Simulation summary

Within PBEsol, anatase-type zirconium oxide (under uniaxial strain of -2.25% in the [001] direction) is found to have a static dielectric constant of 16. Measurements on ZrO2 (phase not stated) find a static permittivity of 25 (gate dielectric).
GaAlAs2 (Cm) was studied in HSE06@PBE, where its computed smallest valence-to-conduction band gap at the same k-point equals 1.662 eV.
Within PBE+D3(BJ), BaCl2 (P-3m1) is found to have a relative total energy (Pnma phase taken as zero) of 138.8 meV/atom.
cubic double perovskite caesium silver indium bromide (at p = 3 GPa) was studied in PW91, where its computed bandgap energy equals 0.0 eV. When Cs2AgInBr6 (Fm-3m) at ambient pressure is measured, the optical gap is 2.36 eV (powder, diffuse reflectance).
Within r2SCAN+D3(BJ)-ATM, Ta2Mo2O11 (R-3m) (at 8 GPa) is found to have a computed bandgap energy of 3.3 eV.
CdSnNSb (P3m1) was studied in PBE, where its ρ_calc equals 5.935 g/cm3, its average nearest-neighbour interatomic distance equals 2.340 Å, its unit-cell edge length a equals 4.104 Å, its c-axis length equals 7.037 Å and its mean first-shell distance at the Sn site equals 2.071 Å.
Within r2SCAN, NaLiS2 (P3m1) is found to have a CBM effective mass of 0.52 mₑ.
Within PBEsol, Ca6AgIn (P-6m2) is found to have a C11 of 32.04 GPa, a C12 of 26.67 GPa, a C13 of 15.99 GPa, a C33 of 48.31 GPa and a C44 of -6.78 GPa.
MoAsF (R3m) was studied in LDA, where its CBM effective mass equals 0.83 mₑ.
Ta3Mn3Sb2 (Pmm2) was studied in PET-OMat-S (machine-learned potential), where its ΔH_f equals 0.1 eV/atom.
Within r2SCAN, Na2SrPbS4 (I-42m) is found to have a reciprocal of the direction-averaged inverse hole effective mass of 1.324 mₑ.
Within PBEsol, GaScO3 (R3) is found to have a C33 of 232.1 GPa and a C44 of 56.28 GPa.
Within revPBE+D3(BJ), NaAgO (F-43m) (remark: doubtful: it includes the strain energy of another functional's geometry) is found to have a relative total energy (I4/mmm phase taken as zero) of 225.4 meV/atom.
A 2D slab of PtSe2 (platinum(IV) selenide) (biaxial in-plane strain ε = +1.5%) was studied in r2SCAN, where its lowest ω_opt(Γ) (< 0 if imaginary) equals 174.0 cm-1.
Within GLLB-SC, a 2D slab of PbSnO2 (biaxial in-plane strain ε = +0.8%) (remark: doubtful) is found to have a CBM effective mass of 0.60 mₑ.
YSc2InN4 (I-4m2) was studied in LDA (remark: without LO-TO splitting), where its highest phonon wavenumber at q = 0 (without LO–TO splitting) equals 520 cm-1.
MgAl2HfO6 (P-3m1) was studied in r2SCAN, where its unit-cell edge length a equals 3.274 Å, its c-axis length equals 11.30 Å, its ρ_calc equals 5.582 g/cm3 and its average nearest-neighbour interatomic distance equals 1.895 Å.
LaB12Pb (P4/mmm) (+2% equibiaxial strain in (001)) was studied in LDA, where its volume per atom equals 10 Å³/atom.
Within PBEsol, CdZnSSe (P3m1) is found to have a Debye temperature Θ_D from the average sound velocity of 237.0 K.
Within PBE, GaAlSe3 (C2/m) is found to have a volume per atom of 23 Å³/atom.
Within HSE06@PBE, W2S3Se (P-6m2) (P-6m2 ordering, 20% unlike pairs) is found to have a computed bandgap energy of 1.0 eV.
A 2D slab of Ga4SeS3 (uniaxial ΔL/L_0 = -1.6% along the in-plane direction orthogonal to a shortest lattice vector) was studied in r2SCAN+D3(BJ) (remark: doubtful), where its ionization potential (IP) equals 6.5 eV.
CaZn2 (Imma) was studied in PBEsol, where its unit-cell edge length a equals 4.508 Å, its lattice parameter b equals 7.237 Å, its c-axis length equals 7.393 Å, its ρ_calc equals 4.704 g/cm3, its average nearest-neighbour interatomic distance equals 2.751 Å and its shortest Ca–neighbor distance in the first coordination shell equals 3.075 Å. In the lab, CaZn2 (Imma) shows a = 4.591, b = 7.337, c = 7.667 Å (on the paper's own axes).
Pb2ZrSnO6 (Pmm2) (+2.4% biaxial strain in the (010) plane) was studied in PET-OMAD-S (machine-learned potential), where its E_strain equals 11.32 meV/atom and its mean biaxial stress (tension positive) equals 5.024 GPa.